- ordered In₀.₅Ga₀.₅P₀.₇₅As₀.₂₅ (space group Pmm2, #25), -2% [100] uniaxial strain: GGA-PBEsol hole effective mass (harmonic mean over directions) 0.116 m₀, total energy per atom referenced to zero strain 3.176 meV per atom, applied uniaxial stress (σ > 0 for tension) -2.154 GPa
- γ-TiH (space group P4₂/mmc, #131), (001)-plane biaxial strain: +1.2%: GGA-PBEsol volume 9.8 Å^3/atom
- W₂Mo (space group Fmmm, #69), +3% uniaxial deformation along [100], cell otherwise fixed: PET-OMat-S (machine-learned potential) total energy per atom referenced to zero strain 20.10 meV per atom, applied uniaxial stress (σ > 0 for tension) 12.94 GPa
- AuAg3In (space group R3m), +1.5% biaxial strain in the (0001) plane: GGA-PBEsol (remark: doubtful) total energy per atom referenced to zero strain 3.734 meV per atom
- RbKS3 (space group Cmc21), -3% uniaxial strain along [001]: GGA-PBEsol calculated minimum direct band gap 1.433 eV
- Zr₂TiN (space group P6₃/mmc, #194): RPBE (remark: doubtful: it includes the strain energy of another functional's geometry) formation energy -0.82 eV atom⁻¹
- ordered Mg₀.₅Zn₀.₅ZrO₃ (space group Cm, #8): rigid-ion Morse (force field) volume 11.1 Å^3/atom
- GeGa2S4 (space group I-4m2): MACE-MPA-0 (machine-learned potential) lowest optical phonon frequency at Γ (imaginary shown as negative) -142.0 cm^-1
- GeSiO4 (space group C2221), +2% uniaxial strain along [001]: GGA-PBEsol total energy per atom referenced to zero strain 0.705 meV per atom, applied uniaxial stress (σ > 0 for tension) 0.842 GPa
- MoTe₂, atomically thin sheet: rSCAN lowest optical phonon frequency at Γ (imaginary shown as negative) 117.7 cm^-1
- Y₃ScO₆ (space group P3m1, #156): GGA-PBE formation energy -3.57 eV atom⁻¹
- ReFe₂Si (space group Fm-3m, #225): r²SCAN magnetization M 0.71 Bohr magnetons per atom
- SnGeS4 (space group P-3m1): rev-vdW-DF2 CBM effective mass 0.39 m₀
- ordered GaP₀.₅As₀.₅ (space group P-4m2, #115), +0.75% shear, axes [110] and [001]: MACE-MPA-0 (machine-learned potential) total energy per atom referenced to zero strain 0.197 meV per atom, shearing stress (τ) 0.379 GPa
- ZrPt₆Si₆ (space group P6/mmm, #191), at a pressure of 10 GPa: GGA-PBEsol calculated Eg 0.00 eV
- TiCl4 (space group P2/c), on the lattice of HfCl4: PBE+D3(BJ) ε(0) 6.8
- ordered Hf₀.₂₅Zr₀.₂₅Ti₀.₅O₂ (space group I-4m2, #119): GGA-PBE volume 12.5 Å^3/atom
- KLiNb2O6 (space group R3m), -0.8% biaxial strain in the (0001) plane: r²SCAN lattice parameter along the a axis 5.711 Å, density ρ 3.548 g cm⁻³, average nearest-neighbor distance ⟨dNN⟩ 1.921 Å, shortest O–X distance (X in the first shell) 1.797 Å, distance from oxygen to the furthest atom in its first coordination sphere 1.821 Å, lattice strain Δd/d0 of the (0001) planes 0.290 %
- alpha-B (space group R-3m, #166): DFT-LDA volume 7.0 Å^3/atom; vs measured: volume = 7.32 Å³/atom (diffraction)
- Cd2SSe (space group P3m1): GGA-PBEsol formation energy -0.58 eV atom⁻¹
- RuSbAs (space group Pmn2₁, #31), (010)-plane biaxial strain: -1%: GGA-PBE distance from arsenic to the furthest atom in its first coordination sphere 2.703 Å, lattice strain Δd/d0 of the (010) planes 0.430 %
- beta-NaFeO2-type ZnGeN₂: r²SCAN (remark: doubtful: it includes the strain energy of another functional's geometry) energy relative to the P21/c phase -80.36 meV per atom
- TaSi₂C₃ (space group P3m1, #156), (11-20)-plane biaxial strain: +1%: GGA-PBE lattice parameter along the a axis 3.193 Å, c-axis length 16.39 Å, density ρ 6.313 g cm⁻³, average nearest-neighbor distance ⟨dNN⟩ 1.951 Å, shortest Si–X distance (X in the first shell) 1.917 Å, distance from silicon to the furthest atom in its first coordination sphere 1.976 Å
- ordered Ta₀.₂₅Nb₀.₇₅O₂ (space group Cmmm, #65): SevenNet-0 (machine-learned potential) lowest optical phonon frequency at Γ (imaginary shown as negative) 63.62 cm^-1
- Ni₂Ti₂N₃F₃ (space group R3, #146), (0001)-plane biaxial strain: +2%: GGA-PBE (remark: doubtful) hole effective mass (harmonic mean over directions) 3.237 m₀
- In₅N₂As₃ (space group R3m, #160), -0.8% [0001] uniaxial strain: r²SCAN density of states N(E) averaged over approximately EF ± 0.2 eV 0.119 states/eV per atom
- CSi₅ (space group P31m, #157): GGA-PBE (remark: without LO-TO splitting) highest optical phonon frequency at Γ 692 cm^-1
- 2H-GeC, wurtzite starting geometry: AM05 calculated Eg 2.31 eV
- Zn5STe4 (space group R3m): MACE-MPA-0 (machine-learned potential) C44 18.11 GPa, νH 0.307, vL (polycrystal) 3.781 km s⁻¹, vt (polycrystal) 1.995 km s⁻¹, ΘD (elastic) 218.7 K
- Ba₂SrHf₃O₉ (space group P4/mmm, #123): MACE-MPA-0 (machine-learned potential) B0 161 GPa
- In₄Ga₃P₆As (space group Cm, #8), +3.38% shear, axes [010] and [100]: HSE calculated Eg 1.49 eV
- rhombohedral FeF₃ (space group R-3c, #167): RPBE (remark: not the ground state) volume 12.7 Å^3/atom; vs measured: volume = 12.98 Å³/atom (diffraction)